With DFT-HSE06, we obtain for monoclinic C4H3BrN2 (space group P21/c) a theoretical bandgap of 4.50 eV.

With DFT-r2SCAN, we obtain for orthorhombic CaY3Au2 (space group Pmc21) a theoretical bandgap of 0.00 eV.

With DFT-HSE06, we obtain for orthorhombic Ba3FeO5 (space group Fmmm) a theoretical bandgap of 0.92 eV.

With r2SCAN+U+rVV10, we obtain for KMnInCl4 (space group P21/m) a theoretical bandgap of 3.80 eV.

Calculations on monoclinic Li4(O2)3 (space group Cc) with DFT-HSE06 yield a theoretical bandgap of 0.00 eV.

Calculations on orthorhombic Rb2Hg3Se4 (space group Ibam) with DFT-HSE06 yield a theoretical bandgap of 2.10 eV.

Calculations on orthorhombic Sc2Ni3In5 (space group Cmc21) with DFT-r2SCAN yield a theoretical bandgap of 0.00 eV.

Calculations on orthorhombic BaCuTiSe3 (space group Cmcm) with DFT-HSE06 yield a theoretical bandgap of 1.35 eV.

With DFT-r2SCAN, we obtain for trigonal Sc3Pd2Cu (space group P-3m1) a theoretical bandgap of 0.00 eV.

With r2SCAN+U+rVV10, we obtain for orthorhombic K2LiMnCl5 (space group Cmc21) a theoretical bandgap of 4.48 eV.

With DFT-HSE06, we obtain for tetragonal Am2Ti2O5S2 (space group I4/mmm) a theoretical bandgap of 0.79 eV.

With DFT-r2SCAN, we obtain for orthorhombic Ca2Au5Zn4 (space group Immm) a theoretical bandgap of 0.00 eV.

Calculations on rhombohedral NaLa2PaSe6 (space group R3) with r2SCAN+rVV10 yield a theoretical bandgap of 1.99 eV.

Calculations on orthorhombic MgGaAlS4 (space group Imma) with DFT-HSE06 yield a theoretical bandgap of 1.89 eV.

Calculations on Th2C2S (space group C2/c) with DFT-HSE06 yield a theoretical bandgap of 0.00 eV.

Calculations on Li4CeSc3S8 (space group R-3m) with DFT-HSE06 yield a theoretical bandgap of 2.01 eV.

Calculations on rhombohedral ordered Cd0.8Zn0.2F2 (space group R-3m) with DFT-HSE06 yield a theoretical bandgap of 4.97 eV.

Calculations on sainfeldite (Ca5(HAsO4)2(AsO4)2·4H2O) with DFT-HSE06 yield a theoretical bandgap of 6.02 eV.

With DFT-HSE06, we obtain for LiCu5Br12 (space group C2/m) a theoretical bandgap of 0.57 eV.

With DFT-HSE06, we obtain for tetragonal CeNiAsO (space group P4/nmm) a theoretical bandgap of 0.00 eV. In experiments on it, the band gap is 0 eV (metallic, no gap).

With DFT-HSE06, we obtain for triclinic C4H12N2O13Sr2 (space group P-1) a theoretical bandgap of 4.97 eV.

Calculations on orthorhombic Ba2ZnSe3 (space group Pnma) with DFT-HSE06 yield a theoretical bandgap of 2.62 eV.

With DFT-HSE06, we obtain for monoclinic Hg3PaS2Cl6 (space group C2/m) a theoretical bandgap of 1.05 eV.

With DFT-r2SCAN, we obtain for rhombohedral YNi2Al (space group R-3m) a theoretical bandgap of 0.00 eV.

With DFT-HSE06, we obtain for monoclinic PdGe14Si17 (space group Pm) a theoretical bandgap of 0.00 eV.

Calculations on monoclinic Rb6Te2O9 (space group C2/c) with DFT-HSE06 yield a theoretical bandgap of 2.77 eV.

Calculations on trigonal potassium lutetium double molybdate (KLuMo2O8) (space group P-3m1) with DFT-HSE06 yield a theoretical bandgap of 5.56 eV.

With DFT-r2SCAN, we obtain for Cs3Rb3Zn2O5 (space group Cm) a theoretical bandgap of 2.05 eV.

Calculations on triclinic C19H15F3N2 (space group P-1) with DFT-HSE06 yield a theoretical bandgap of 3.54 eV.

With DFT-HSE06, we obtain for Hg3HfTe2F6 (space group P-3m1) a theoretical bandgap of 3.31 eV.

With DFT-HSE06, we obtain for triclinic Ag4NiF7 (space group P-1) a theoretical bandgap of 0.00 eV.

With DFT-HSE06, we obtain for ε-diiron nitride (space group P-31m) a theoretical bandgap of 0.00 eV.